{"compound": "C1 Ge1 W2", "space_group": "#160", "method": "SevenNet-0 (machine-learned potential)", "atomic volume [Å³ per atom]": 13}
{"compound": "Na2Cd2SSe2", "space_group": "C2/m", "method": "PET-OMAD-S (machine-learned potential)", "atomic volume [Å³ per atom]": 26}
{"compound": "Cl4 O4 Sc3 V1", "space_group": "#42", "method": "rVV10", "atomic volume [Å³ per atom]": 18}
{"compound": "Pb2CdSnTe4", "space_group": "R3m", "method": "r2SCAN", "lattice parameter along the a axis [Å]": 4.518, "c [Å]": 44.05, "calculated density [g/cc]": 7.395, "average nearest-neighbor distance [Å]": 3.163, "distance from lead to the closest atom in its first coordination shell [Å]": 3.231, "longest Pb bond length in the first coordination shell [Å]": 3.272}
{"compound": "Ca2 In1 La1 N1", "space_group": "#123", "method": "HISS", "atomic volume [Å³ per atom]": 25}
{"compound": "CrAu4", "space_group": "C2/m", "method": "PBEsol+DMFT", "long-time d-shell moment in the paramagnet (maximum over sites) [μB]": 4.329, "largest unscreened (instantaneous) d-shell local moment [μB]": 4.415}
{"compound": "Li2AgBiCl6", "space_group": "R3", "method": "PBEsol", "conduction-band effective mass [m₀]": 0.78}
{"compound": "scheelite-type silver pertechnetate", "method": "PBEsol", "calculated density [g/cc]": 5.721, "c [Å]": 11.33, "lab value": "a = 5.303, c = 11.81 Å (100 K, diffraction)"}
{"compound": "Al1 Ir3 Pb2", "space_group": "#123", "method": "r2SCAN+SOC", "average DOS within approximately ±0.2 eV of the Fermi level [states/eV per atom]": 0.388}
{"compound": "trinickel silicide", "space_group": "#225", "method": "HSE06", "remark": "without LO-TO splitting", "highest phonon wavenumber at q = 0 (without LO–TO splitting) [cm⁻¹]": 308}
{"compound": "Ag3Cu", "space_group": "P4/mmm", "method": "PET-OMAD-S (machine-learned potential)", "B0 [GPa]": 120}
{"compound": "Al1 Ir3 V2", "space_group": "#123", "method": "LAK", "atomic volume [Å³ per atom]": 14}
{"compound": "ordered In0.75Al0.25As0.5Sb0.5", "space_group": "#156", "system": "at 6 GPa", "method": "GAM", "atomic volume [Å³ per atom]": 29}
{"compound": "GeSc2STe3", "space_group": "R3m", "method": "rev-vdW-DF2", "enthalpy of formation [eV atom⁻¹]": -1.2}
{"compound": "N6 Si3 Y2", "space_group": "#12", "method": "PBE0", "calculated band-gap energy [eV]": 4.1}
{"compound": "Ca4Cd2SbAsBi2", "space_group": "Cm", "method": "PBEsol", "enthalpy of formation [eV atom⁻¹]": -0.8}